1. BaAl2S2Se2 (space group Cccm), neutral selenium monovacancy (V(Se)), supercell of 42 atoms: HSE06 hybrid DFT theoretical maximum gap around the Fermi energy 2.965 eV, theoretical energy separation between the highest filled and lowest empty states 2.965 eV
2. disodium hexafluorozirconate (space group P-31m): DD-r²SCANH theoretical maximum gap around the Fermi energy 13.59 eV, theoretical energy separation between the highest filled and lowest empty states 13.59 eV
3. PtSi3As2 (space group P1), germanium substitutional on silicon (Ge(Si)) (site 1 of 6), 1 in every 18 substituted: HISS (remark: doubtful: the cell isn't fully relaxed) theoretical maximum gap around the Fermi energy 1.078 eV, theoretical energy separation between the highest filled and lowest empty states 1.078 eV
4. potassium ruthenium bromide K2RuBr6 (space group C2/m), neutral potassium monovacancy (V(K)), supercell of 36 atoms: LC-ωPBE (remark: doubtful) theoretical maximum gap around the Fermi energy 5.389 eV, theoretical energy separation between the highest filled and lowest empty states 5.389 eV
5. La3InO6 (space group Cmc21), P substituting for O (site 4 of 4), 1 in 24: DD-r²SCANH theoretical maximum gap around the Fermi energy 2.705 eV, theoretical energy separation between the highest filled and lowest empty states 2.705 eV, net magnetic moment of the simulation cell (spin only) 1 μ_B, largest on-site spin moment 0.529 μ_B
6. copper chromium sulfide Cu2CrS4, iron substitutional on copper (Fe(Cu)) in a sheet, 1 in every 8 substituted: r²SCAN+rVV10 (remark: doubtful) theoretical maximum gap around the Fermi energy 0.325 eV, theoretical energy separation between the highest filled and lowest empty states 0.325 eV
7. silver cadmium gallium sulfide AgCd2GaS4 (space group I-42m), aluminum substitutional on cadmium (Al(Cd)), 1 in every 8 substituted: HSE06 hybrid DFT theoretical maximum gap around the Fermi energy 2.027 eV, theoretical energy separation between the highest filled and lowest empty states 0.000 eV; vs measured: undoped AgCd2GaS4 (orthorhombic, Pmn21): optical gap 2.15 eV (300 K)
8. wolframite-type GaTaO4 (space group P2/c): CAM-B3LYP theoretical maximum gap around the Fermi energy 8.328 eV, theoretical energy separation between the highest filled and lowest empty states 8.328 eV; vs measured: band gap 4.61 eV (powder, diffuse reflectance)